First-principles data

compound  space group  system  theory  result  observed
hexagonal Ta<sub>3</sub>C<sub>2</sub>N  P6<sub>3</sub>/mmc  -  r²SCAN  shear elastic modulus 228 GPa; Young's modulus E 560 GPa  -
tetragonal Nb<sub>3</sub>AgBa<sub>2</sub>O<sub>10</sub>  I-4m2  -  r²SCAN  computed energy band gap 1.39 eV  -
orthorhombic Ga<sub>2</sub>Zn<sub>3</sub>Ni<sub>5</sub>  Cmmm  -  r²SCAN  shear elastic modulus 63 GPa; Young's modulus E 167 GPa  -
tetragonal Re<sub>2</sub>W<sub>3</sub>Ba<sub>3</sub>Cs<sub>2</sub>O<sub>20</sub>  I4<sub>1</sub>/a  -  r²SCAN  D<sub>calc</sub> 5.81 g/cm³; energy relative to competing phases 19 meV/atom; atomisation energy per atom 5.97 eV/atom  -
W2TeSe3  P-6m2  -  G0W0 with spin-orbit coupling  computed energy band gap 0.85 eV  -
triclinic FeSi<sub>5</sub>P<sub>12</sub>O<sub>42</sub>  P-1  -  r²SCAN  D<sub>calc</sub> 2.96 g/cm³; energy relative to competing phases 21 meV/atom; atomisation energy per atom 5.52 eV/atom  -
Y3Co2Al3H  Amm2  -  r²SCAN+rVV10  atomic volume 18.2 Å^3/atom  -
tetragonal MoSiO<sub>5</sub>  P4/n  (001) face  r²SCAN+U+rVV10  ionization energy 7.62 eV  -
triclinic Ti<sub>4</sub>CrCo<sub>8</sub>Si<sub>16</sub>O<sub>51</sub>  P1  -  r²SCAN+U+rVV10  ΔH<sub>f</sub> -2.59 eV/atom  -
orthorhombic AgTl<sub>3</sub>I<sub>4</sub>  Pmmn  (001) face  r²SCAN+rVV10  E<sub>surf</sub> 0.25 J m-2  -
orthorhombic TlFeO3  Pnma  -  r²SCAN+U  compression modulus 182 GPa  -
cubic BiTlS<sub>2</sub>  Fd-3m  -  r²SCAN  shear elastic modulus 25 GPa; Young's modulus E 65 GPa  -
orthorhombic KAs  Cmcm  -  HSE06+D3  ΔH<sub>f</sub> -0.50 eV/atom  KAs (P212121): formation enthalpy = -102.9 kJ/mol, or -0.5332 eV/atom (298 K)
tetragonal HgLa<sub>2</sub>O<sub>2</sub>Te<sub>2</sub>  P4<sub>2</sub>/nmc  H interstitial defect (H<sub>i</sub>)  the study of a defect (r²SCAN, against HSE06's band edges)  formation energy of the defect with the Fermi level at mid-gap, under growth conditions that favour it 1.47 eV  -
rhombohedral ZnLiCl<sub>3</sub>  R-3  -  a hybrid's calculation of manganese's light (HSE06 ΔSCF on r²SCAN+U's structure, scaled to measurement)  emission energy E<sub>em</sub> of Mn²⁺ 1.97 eV  -
Ti3VReNiO  I41md  (112) surface  r²SCAN  E<sub>surf</sub> 2.69 J m-2  -